DFT results

Mo-Cu-Al compound MoCu4Al (Cmmm); PBEsol+DMFT; computed band-gap energy: 0.00 eV
BeMgCd2Te4 (beryllium magnesium cadmium telluride) (Cm); r2SCAN meta-GGA; computed band-gap energy: 1.90 eV
RhNiSi2 (rhodium nickel silicide) (P4mm); PBEsol+DMFT; computed band-gap energy: 0.00 eV
Y3PtGa3Si2 (yttrium platinum gallium silicide) (P-62m); HSE06 hybrid DFT; computed band-gap energy: 0.00 eV
InAl2N3 (P-3m1), +1.6% uniaxial strain along [11-20], other dimensions held; r2SCAN meta-GGA; computed band-gap energy: 3.02 eV
Hf-Ru-Pt compound Hf3Ru2Pt (P4/mmm), on the lattice of Hf3Ru2Ni; DFT (PBEsol); computed band-gap energy: 0.00 eV
GaP (gallium phosphide) (P4_2/mnm); HSE06 hybrid DFT; computed band-gap energy: 1.89 eV [measured: GaP (F-43m): band gap 2.26 eV (300 K)]
3R-NbS2, -0.5% biaxial strain in the (0001) plane; HSE06+D3(BJ); computed band-gap energy: 0.00 eV [measured: unstrained NbS2 (P63/mmc): band gap 0 eV (a metal, no gap)]
SnSi5C6 (Pmm2); TASK; computed band-gap energy: 1.44 eV
Cs2CdZrO4 (cesium cadmium zirconium oxide) (I-4); r2SCAN meta-GGA; computed band-gap energy: 3.53 eV
NaKSe (sodium potassium selenide) (R-3m); HSE06 hybrid DFT; computed band-gap energy: 2.21 eV
Sn2Ge5Si (P3m1); HSEsol; computed band-gap energy: 0.00 eV
TiWRhGa (Imm2); HSE06 hybrid DFT; computed band-gap energy: 0.00 eV
Sr-La-Pt-Zn compound SrLaPt2Zn2 (P-3m1); WC; computed band-gap energy: 0.00 eV
SnBi4S7 (tin bismuth sulfide) (P-3m1), +1.2% uniaxial strain along [11-20]; PBE0; computed band-gap energy: 1.62 eV
PbMg4Te2Se3 (Cm); HSE06 hybrid DFT; computed band-gap energy: 2.50 eV
Hf2SnGeO8 (I-4m2); sX-LDA; computed band-gap energy: 4.81 eV
Nb-Ru compound Nb5Ru (P4/mmm); mBEEF; computed band-gap energy: 0.00 eV
MoN2 (molybdenum nitride) (P-6m2), -3% biaxial strain in the (0001) plane; B1WC; computed band-gap energy: 1.77 eV
Ga3Al2P2Sb3 (R3m); DD-RSH-CAM+SOC; computed band-gap energy: 0.51 eV
AlB2N3 (P3m1), -0.5% uniaxial strain along [11-20]; M06-2X; computed band-gap energy: 7.24 eV
K2MgH3F (Immm); LMBJ; computed band-gap energy: 6.91 eV
Ca4AsSbO (I4mm); M05-2X; computed band-gap energy: 4.30 eV
PbZn4Te2Se3 (Cm); HSE06 hybrid DFT; computed band-gap energy: 2.07 eV